{"formula": "Co", "sg": "Fm-3m", "xc": "RPBE", "volume [Å³ per atom]": 11.3, "lab value": "volume = 11.17 Å³/atom (diffraction)"}
{"formula": "Nb2CS2", "sg": "R-3m", "xc": "r2SCAN+D3(BJ)", "volume [Å³ per atom]": 15.8, "lab value": "volume = 15.76 Å³/atom (diffraction)"}